{"compound": "NaBeAs", "space_group": "P4/nmm", "method": "HSE06", "computed direct band gap [eV]": 2.034, "directionally averaged hole effective mass (harmonic mean) [m₀]": 0.291}
{"compound": "CaTiO3", "space_group": "P4/mbm", "method": "mBJ", "computed direct band gap [eV]": 3.268, "expt.": "CaTiO3 (orthorhombic perovskite, Pnma): smallest direct gap = 3.5 eV (Gamma-Gamma, approximate)"}
{"compound": "RbKC2O2", "space_group": "Cmcm", "method": "DD-r²SCANH", "computed direct band gap [eV]": 5.177}
{"compound": "Cu2NbVO6", "space_group": "R3", "method": "r²SCAN0", "computed direct band gap [eV]": 2.412}
{"compound": "KHF2", "space_group": "P63/mmc", "system": "on the lattice of TlHF2", "method": "HSE06", "computed direct band gap [eV]": 8.138, "Hill-averaged shear modulus GH [GPa]": 6.17, "VRH Young's modulus [GPa]": 14.95, "stiffness matrix element C11 [GPa]": 15.96, "stiffness matrix element C12 [GPa]": 3.37, "stiffness matrix element C13 [GPa]": 3.01}
{"compound": "AlAsO4", "space_group": "C222_1", "system": "-2% biaxial strain in the (001) plane", "method": "HSEsol", "computed direct band gap [eV]": 6.155}
{"compound": "MoH3F3", "space_group": "R3m", "system": "at 4 GPa", "method": "r²SCAN+D3(BJ)", "computed direct band gap [eV]": 3.525}
{"compound": "GaCuS2", "space_group": "R-3m", "method": "r2SCAN", "computed direct band gap [eV]": 1.616, "expt.": "GaCuS2 (I-42d): band gap = 2.5 eV (10 K, free-exciton photoluminescence)"}
{"compound": "Sn2HgZnS4", "space_group": "Cm", "method": "GLLB-SC", "computed direct band gap [eV]": 1.133}
{"compound": "HfSiO4", "space_group": "F-43m", "system": "+1.2% uniaxial strain along [110]", "method": "GLLB-SC", "computed direct band gap [eV]": 9.440}
{"compound": "SnSe2", "space_group": "P2_1/c", "method": "GW (G₀W₀@r²SCAN)", "computed direct band gap [eV]": 2.746, "expt.": "SnSe2 (CdI2 type, P-3m1): smallest direct gap = 1.97 eV (single crystal, 77 K, allowed direct transitions, optical absorption edge)"}
{"compound": "Tl2Ga2S3Se", "space_group": "R3m", "method": "r²SCANh", "computed direct band gap [eV]": 0.802}
{"compound": "BiTaO4", "space_group": "P2/c", "system": "on the lattice of InTaO4", "method": "HSE06", "computed direct band gap [eV]": 3.553, "expt.": "unstrained BiTaO4 (P-1): band gap = 3.06 eV (powder, UV-vis diffuse reflectance)"}
{"compound": "Ca2MgS3", "space_group": "P-3m1", "method": "DD-PBE0", "computed direct band gap [eV]": 4.680}
{"compound": "Pb2Cd3SeTe4", "space_group": "Cm", "method": "M06-SX", "computed direct band gap [eV]": 1.942}
{"compound": "CaGe2S3", "space_group": "P-3m1", "method": "r²SCAN+SOC", "computed direct band gap [eV]": 1.043}